DFT results

Crystal  Symmetry  Case  Method  Average volume per atom [Å³/atom]  experiment
PdCu₄  #84  -  MACE-MPA-0 (machine-learned potential)  12.8  volume = 12.44 Å³/atom (diffraction)
Co₂HfSi₂  #139  -  WC  13.1  -
KNbS₂  #187  -  vdW-DF-C09  19.6  KNbS2 (P63/mmc): volume = 19.65 Å³/atom (diffraction)
Cu₂In₂SnSb  #160  -  GGA-PBEsol  21.3  -
HfTaPt2S8  P2/m  -  rev-vdW-DF2  20.0  -
alpha-quartz SiO₂  -  -  GGA-PBEsol  12.9  volume = 12.58 Å³/atom (298 K, diffraction)
KHgSe  C2/m  -  MACE-MPA-0 (machine-learned potential)  32.0  -
GdCoPb5  P4/mmm  -  HISS  27.3  -
C₃H₅P₃O₈  #36  -  HSE06+D3(BJ)  10.0  -
ScCoC₂  #38  -  MACE-MPA-0 (machine-learned potential)  10.5  -
Fe₄CoZn₅  #123  -  GGA-PBEsol  11.9  -
InSeCl₇  #1  at p = 4 GPa  rev-vdW-DF2  23.5  -